When ZnInAlTe4 (I-4) is calculated with derived from HSE06, and from the study of doping limits (r2SCAN+rVV10, against HSE06's band edges), the Fermi energy range ΔE$_{F}$ between the two doping limits is 0.96 eV.
We ran DFT-r2SCAN on SrMg$_{4}$Ag (Cmcm) and found that its formation energy per atom is -0.10 eV atom⁻¹.
We ran r2SCAN+rVV10 on CuAlSeS (I212121) and found that its B$_{0}$ is 83 GPa.
When a (21$\bar{3}$0) slab of Zr$_{2}$PtAl$_{3}$ (P6$_{3}$/mmc) is calculated with DFT-r2SCAN, the workfunction is 3.93 eV.
When LuPdGa$_{2}$ (Cmcm) is calculated with DFT-PBEsol, the atomic volume is 17.3 Å³/atom.
When Cd4SiS6 (Cc) is calculated with r2SCAN+rVV10, the atomic volume is 22.9 Å³/atom. In the lab, it shows a volume of 22.78 Å³/atom (diffraction).
We ran the study of a defect (r2SCAN+rVV10, against HSE06's band edges) on F$_{\mathrm{i}}$ in ordered GaSb$_{0.75}$As$_{0.25}$ (I$\bar{4}$2m) and found that its defect formation energy for a midgap Fermi level, minimized over the allowed atomic chemical potentials is 1.17 eV and its interstitial formation energy at mid-gap (elemental reference) is -2.62 eV.
We ran r2SCAN+U on a (010) slab of ScVMoO$_{7}$ (P$\bar{1}$) and found that its surface energy is 0.27 J m⁻².
When interstitial He in HfTa2N (P4/nmm) is calculated with DFT-r2SCAN, the Δμ$_{tot}$ of the cell upon incorporation of a single He atom is 0.00 Bohr magnetons.
When LaPtO$_{3}$ (Pbcm) is calculated with DFT-r2SCAN, the B$_{0}$ is 117 GPa.
When Mg2ZrRh3 (P-3m1) is calculated with DFT-r2SCAN, the atomic volume is 15.7 Å³/atom.
When Ni$_{3}$IrSb$_{8}$ (P2/m) is calculated with DFT-r2SCAN, the B$_{0}$ is 102 GPa.
When Fe$_{3}$Co$_{5}$ (Cmmm) is calculated with DFT-r2SCAN, the formation energy per atom is -0.15 eV atom⁻¹.
When Pd$_{3}$Pt$_{4}$Al (I4/mmm) is calculated with r2SCAN+rVV10, the formation energy per atom is -0.38 eV atom⁻¹.
When Cd2TiO4 (Pbam) is calculated with DFT-r2SCAN, the formation energy per atom is -2.13 eV atom⁻¹.
When a (001) slab of Ti$_{2}$Pd$_{9}$Sb (P4/mmm) is calculated with DFT-r2SCAN, the DFT-r2SCAN adsorption energy of atomic hydrogen is -0.50 eV.
When a (010) slab of ordered GeSe$_{0.2}$S$_{0.8}$ (P2$_{1}$/c) is calculated with r2SCAN+rVV10, the E$_{vac}$ − E$_{VBM}$ is 5.06 eV.
We ran r2SCAN with spin-orbit coupling on CuAu-ordered Ga2SbAs (P-4m2) and found that its r2SCAN Rashba fraction of the CBM spin texture is 0.00 %, its proportion of conduction band edge spin polarization along one axis, r2SCAN meta-GGA is 50 %, its overall single-axis fraction of the CBM spin texture (r2SCAN) is 50 % and its valley splitting energy at the top of the valence band with the r2SCAN meta-GGA is 0.000 meV.
When the (001) surface of HfTiRe (P4/nmm) (slab: large) is calculated with DFT-r2SCAN, the DFT-r2SCAN adsorption energy of atomic fluorine is -2.648 eV.
When MgCoAl4 (Cmcm) is calculated with DFT-r2SCAN, the ρ is 3.40 g/cm^3, the energy relative to the most stable decomposition products is 80 meV per atom, the E$_{coh}$ per atom is 3.64 eV atom⁻¹ and the Fermi-level density of states is 0.23 per eV per atom.
We ran r2SCAN+rVV10 on neutral V$_{\mathrm{Te}}$ in GeTe$_{2}$ (P$\bar{3}$m1) (Te-rich) and found that its defect formation energy is 0.43 eV.
We ran r2SCAN+rVV10 on AgMg$_{2}$InS$_{4}$ (I$\bar{4}$2m) and found that its atomic volume is 23.3 Å³/atom.
We ran r2SCAN+rVV10 on a (103) slab of In$_{4}$As$_{3}$S (I$\bar{4}$2m) and found that its surface energy is 0.53 J m⁻².
We ran DFT-r2SCAN on the (01-18) surface of Li3Ag3Sn2 (R3m) and found that its surface energy is 0.70 J m⁻².